Simulation summary

1. potassium triniobate (Cmcm): PBEsol, harmonic, on the crystal relaxed again in that (remark: without LO-TO splitting) highest optical phonon frequency at Γ 976 1/cm
2. indium(I) bromide (Cmcm): r2SCAN0 static relative permittivity 53; vs experimental value: static permittivity 34.7
3. Ba3Ta2Se9 (P2_1/c): rVV10 lattice parameter a 7.445 angstrom, unit-cell parameter b 12.522 angstrom, cell length c 17.805 angstrom, β 97.37 °; vs experimental value: a = 7.358, b = 12.374, c = 17.593 Å (monoclinic Ba3TM2Se9 type, 273 K, single-crystal XRD, on the paper's own axes)
4. rock-salt chromium nitride: r2SCAN-L (remark: in its own antiferromagnetic order) net spin moment 0.0 Bohr magnetons per atom
5. Heusler Ru2MnGa (Fm-3m): r2SCAN+rVV10 (remark: in its own antiferromagnetic order) net spin moment 0.0 Bohr magnetons per atom
6. lawsonite (CaAl2Si2O7(OH)2·H2O) (Cmcm): BLYP formation energy per atom -2.4 eV/atom; vs experimental value: formation enthalpy -4858.5 kJ/mol for CaAl2Si2O8(H2O)2 (lawsonite)
7. dwornikite (NiSO4·H2O): r2SCAN+rVV10 shear modulus (isotropic average) 30.4 GPa, polycrystalline Young's modulus E 80.3 GPa, aggregate Poisson's ratio 0.319, elastic stiffness c11 179 GPa, elastic stiffness c12 75.5 GPa, elastic stiffness c13 45.2 GPa
8. B1 rubidium chloride: rVV10 average volume per atom 35 Å3/atom; vs experimental value: volume 35.60 Å³/atom (diffraction)
9. β-nickel(II) sulfide: vdW-DF2 average volume per atom 16 Å3/atom; vs experimental value: volume 14.02 Å³/atom (diffraction)
10. LiSn2As2 (R-3m): optB88-vdW longitudinal velocity of sound 3.32 km s⁻¹, transverse sound velocity v_t 1.81 km s⁻¹, T_D 201 K
11. cesium chromate (Pnma): PBE0 lattice parameter a 8.513 angstrom, unit-cell parameter b 6.349 angstrom, cell length c 11.359 angstrom; vs experimental value: a = 8.363, b = 6.226, c = 11.135 Å (diffraction, on the paper's own axes)
12. paraelectric rubidium dihydrogen phosphate (I-42d): HSEsol lattice parameter a 7.546 angstrom, cell length c 7.202 angstrom; vs experimental value: a = 7.608, c = 7.296 Å (298 K)
13. gamma′-tetrairon nitride: BEEF-vdW average volume per atom 11 Å3/atom; vs experimental value: Fe4N (P-43m): volume 10.89 Å³/atom (diffraction)
14. monazite europium phosphate: RPBE net spin moment 1.0 Bohr magnetons per atom
15. Ba3NiTa2O9 (P-3m1): r2SCAN+U formation energy per atom -3.1 eV/atom
16. zinc-blende boron phosphide: optB88-vdW TO phonon frequency at Γ 795 1/cm; vs experimental value: zone-centre TO phonon 799 cm⁻¹ (zincblende)